Calculated properties

1. La4Ga3Tl (space group No. 25): PET-OMAD-S (machine-learned potential) volume 28 Å³/atom
2. cadmium pyrotantalate (space group No. 12): DFT-r2SCAN volume 16 Å³/atom; vs experiment: Cd2Ta2O7 (Fd-3m): volume 12.71 Å³/atom (diffraction)